BiScO3 in R3c / r2SCAN meta-GGA (remark: doubtful) / lattice thermal conductivity along the c axis at 300 K: 3.592 W/(m K)
Al7P2AsSb4 in R3m / GGA-PBEsol (remark: doubtful) / lattice thermal conductivity along the c axis at 300 K: 17.58 W/(m K)
Ge2SiN4 in R3m / r2SCAN meta-GGA (remark: doubtful) / lattice thermal conductivity along the c axis at 300 K: 44.23 W/(m K)
rhombohedral ordered Sc0.6Al0.4N in R-3m / GGA-PBEsol (remark: doubtful) / lattice thermal conductivity along the c axis at 300 K: 20.25 W/(m K)
LaBN2 in R-3m / GGA-PBEsol (remark: doubtful: two programs disagree under PBEsol) / lattice thermal conductivity along the c axis at 300 K: 18.13 W/(m K)
trigonal In4Ga2Sb5As in P3m1 / r2SCAN meta-GGA (remark: doubtful) / lattice thermal conductivity along the c axis at 300 K: 8.091 W/(m K)
trigonal copper indium diselenide in P3m1 / GGA-PBEsol (remark: doubtful: two programs disagree under PBEsol) / lattice thermal conductivity along the c axis at 300 K: 3.311 W/(m K) [experimental value: CuInSe2 (I-42d): thermal conductivity = 3.7 W/(m K) (298 K)]
trigonal ordered Ga0.5Al0.5N in P3m1, external pressure of 3 GPa / GGA-PBEsol (remark: doubtful) / lattice thermal conductivity along the c axis at 300 K: 127.3 W/(m K)
GeSi2 in P-3m1, at 2 GPa / r2SCAN meta-GGA (remark: doubtful: two programs disagree under PBEsol) / lattice thermal conductivity along the c axis at 300 K: 70.33 W/(m K)
Zn2SiO4 in P-3m1 / r2SCAN meta-GGA (remark: doubtful) / lattice thermal conductivity along the c axis at 300 K: 3.225 W/(m K)
rhombohedral ordered In0.2Ga0.2Al0.6As in R3m / r2SCAN meta-GGA (remark: doubtful) / lattice thermal conductivity along the c axis at 300 K: 12.89 W/(m K)
rhombohedral ordered InP0.5As0.25Sb0.25 in R3m / GGA-PBEsol (remark: doubtful) / lattice thermal conductivity along the c axis at 300 K: 7.602 W/(m K)
trigonal ordered Na0.5Rb0.5TaS2 in P-3m1 / GGA-PBEsol (remark: doubtful: two programs disagree under PBEsol) / lattice thermal conductivity along the c axis at 300 K: 3.238 W/(m K)
trigonal Ge5Sn in P-3m1 / GGA-PBEsol (remark: doubtful; metallic, and in good metals electrons carry most of the heat; the lattice part leaves out scattering by electrons, so may be too high) / lattice thermal conductivity along the c axis at 300 K: 12.78 W/(m K)
L-Mg2NF / GGA-PBEsol (remark: doubtful) / lattice thermal conductivity along the c axis at 300 K: 11.51 W/(m K)
rhombohedral ordered Ga0.2Al0.8As0.6P0.4 in R3m / r2SCAN meta-GGA (remark: doubtful) / lattice thermal conductivity along the c axis at 300 K: 32.05 W/(m K)
Y2CN2O2 in P-3m1 / r2SCAN meta-GGA (remark: doubtful: two programs disagree under PBEsol) / lattice thermal conductivity along the c axis at 300 K: 6.826 W/(m K)
trigonal TeAsI in P3m1 / rVV10 (remark: doubtful) / lattice thermal conductivity along the c axis at 300 K: 0.989 W/(m K)
tetragonal ordered Mg0.25Cd0.75S in P-4m2 / r2SCAN meta-GGA (remark: doubtful: two programs disagree under PBEsol) / lattice thermal conductivity along the c axis at 300 K: 7.386 W/(m K)
3R-WS2 in R3m, -1.2% uniaxial strain along [1-100] / rev-vdW-DF2 (remark: doubtful: the differences between the cells may be largely numerical noise or rounding) / lattice thermal conductivity along the c axis at 300 K: 2.825 W/(m K) [experimental value: unstrained WS2 (P63/mmc): thermal conductivity = 2.9 W/(m K) (along c, 295 K, frequency-domain thermoreflectance)]
trigonal GaAlAsBi in P3m1 / r2SCAN meta-GGA (remark: doubtful; metallic, and in good metals electrons carry most of the heat; the lattice part leaves out scattering by electrons, so may be too high) / lattice thermal conductivity along the c axis at 300 K: 5.100 W/(m K)
trigonal ordered Hf0.5Ti1.5SnC3 in P3m1 / r2SCAN meta-GGA (remark: doubtful) / lattice thermal conductivity along the c axis at 300 K: 17.92 W/(m K)
Cd2Hg2ZnTe5 in R3m / GGA-PBEsol (remark: doubtful) / lattice thermal conductivity along the c axis at 300 K: 1.132 W/(m K)
alpha-platinum dioxide in P63mc, biaxial ε∥ = -2%, (0001) plane / rev-vdW-DF2 (remark: doubtful) / lattice thermal conductivity along the c axis at 300 K: 2.801 W/(m K)